Task: estimate the MS1 result for AlScGe (space group Cmcm, no. 63).
Answer: D(E) averaged from about 0.2 eV below to about 0.2 eV above E_F 0.295 states/eV per atom

Task: estimate the PBEsol+DMFT result for Mo2Y2O7 pyrochlore (+0.8% [001] uniaxial strain).
Answer: largest persistent d-electron local moment in the paramagnet 1.685 Bohr magnetons, largest instantaneous d-shell magnetic moment 2.153 Bohr magnetons and quasiparticle mass enhancement 1/Z 4.282

Task: estimate the r2SCAN meta-GGA result for Mo2Na8N4SO3 (space group P1, no. 1) (remark: doubtful).
Answer: harmonic average of the effective mass of holes over crystal directions 6.500 m_0

Q: What does MS2 give for Ga3Se2S (space group P3m1, no. 156) (+1.5% isotropic strain within the (0001) plane)?
A: The CBM effective mass is 0.21 m_0.

Task: estimate the r²SCAN+SOC result for ScIr2Hf (space group Fm-3m).
Answer: D(E) averaged from about 0.2 eV below to about 0.2 eV above E_F 0.758 states/eV per atom

Task: estimate the HSE06 hybrid DFT result for ordered PbGe0.75Sn0.25 (space group Amm2, no. 38) (under 1 GPa).
Answer: D(E) averaged from about 0.2 eV below to about 0.2 eV above E_F 0.156 states/eV per atom

Task: estimate the r²SCAN+D3(BJ)-ATM result for C7H3ClN2O2 (space group P-1, no. 2) (under 3 GPa).
Answer: atomic volume 10.5 Å3/atom
Experiment gives C7H3ClN2O2 (P-1) at ambient pressure a volume of 12.91 Å³/atom (294 K, diffraction).

Q: What does PBEsol+U give for LaV2O6 (space group C2/m)?
A: The net magnetic moment μ is 0.11 μB/atom.